First-principles data

With GFN1-xTB (tight binding), we obtain for Al4P3Sb (Amm2) an atomic volume of 22 Å³ per atom.
Calculations on cubic SrZrO3 (pressure: 7.5 GPa) with PW91 yield an atomic volume of 14 Å³ per atom. Experiment gives SrZrO3 (Pnma) at ambient pressure a volume of 13.79 Å³/atom (diffraction).
With LDA, we obtain for Ru3Pt intermetallic (Pm-3m) an atomic volume of 14 Å³ per atom.
With PBE, we obtain for A15 Cr3Ge (-1% (001) biaxial strain) an atomic volume of 12 Å³ per atom.